First-principles data

SnVO4 (Cmmm) | HSE | atomic volume: 10.8 Å³ per atom
Cu2Al2Te3Se (C2) | HSE | atomic volume: 26.1 Å³ per atom
Ag2Al2Te3Se (C2) | r2SCAN+rVV10 | atomic volume: 28.7 Å³ per atom
Nb5S8 (C2/m) | r2SCAN+rVV10 | atomic volume: 18.2 Å³ per atom
calcium hexafluoroplatinate (R-3) | r2SCAN+rVV10 | atomic volume: 13.9 Å³ per atom; vs observed: volume 14.64 Å³/atom (diffraction)
Cs2Mg3SnP4 (Ibam) | r2SCAN+rVV10 | atomic volume: 27.7 Å³ per atom
LaFeGeH (P4/nmm) | r²SCAN | atomic volume: 17.1 Å³ per atom
ZrRhGa (P-62m) | r²SCAN | atomic volume: 16.9 Å³ per atom